DFT results

## monoclinic InS₄Sb (P2/m)
optB86b-vdW results
volume: 22.9 Å³ per atom

## Sr15CdSn16O48 (I-42m)
hybrid DFT (HSE06) results
theoretical band gap: 3.48 eV

## orthorhombic Al₂MgN₄Si (Pmn2₁)
DFT (r2SCAN) results
theoretical band gap: 4.89 eV

## orthorhombic OSn (Cmce)
hybrid DFT (HSE06) results
theoretical band gap: 2.11 eV
observed: OSn (P4/nmm): band gap = 0.7 eV

## Zr8Ge7TcO32 (C2)
DFT (r2SCAN) results
theoretical band gap: 1.68 eV

## rhombohedral AuO₂Y (R3̄m)
hybrid DFT (HSE06) results
theoretical band gap: 3.61 eV

## Th5Ge4As (I4/m)
r2SCAN+rVV10 results
density: 9.10 g/cm³
energy above competing phases: -1 meV/atom
cohesive energy: 6.17 eV/atom
states at Fermi level: 0.32 per eV per atom

## cubic C₃Sc₄ (I4̄3d)
DFT (PBEsol) results
bulk modulus: 124 GPa
observed: bulk modulus = 157 GPa

## orthorhombic Ag₃Ba₄In (Pmm2)
DFT (r2SCAN) results
volume: 37.6 Å³ per atom

## monoclinic IrSSn(010) surface (P2₁/c)
DFT (r2SCAN) results
surface energy: 1.26 J/m²

## NdPt3 (Pm-3m), (111) surface
DFT (r2SCAN) results
work function: 4.01 eV

## monoclinic BiTe₂ (C2/m)
rev-vdW-DF2 results
energy of formation: -0.13 eV per atom

## triclinic BaGa₂GeS₆(213̄) surface (P1)
r2SCAN+rVV10 results
remark: from the mean of two faces 0.4 eV apart; a learned potential puts a cut that couldn't be used 0.18 J/m² lower
semilocal electron affinity: 3.60 eV
semilocal ionisation energy: 6.64 eV

## triclinic Hf₁₅NbO₃₂ (P1)
DFT (r2SCAN) results
volume: 11.5 Å³ per atom

## orthorhombic AlCa₂F₇ (Pnma)
DFT (r2SCAN) results
shear modulus: 21 GPa
Young's modulus: 58 GPa

## tetragonal CuGaMg₂S₄ (I4̄2m)
hybrid DFT (HSE06) results
net moment: 0.00 μB per atom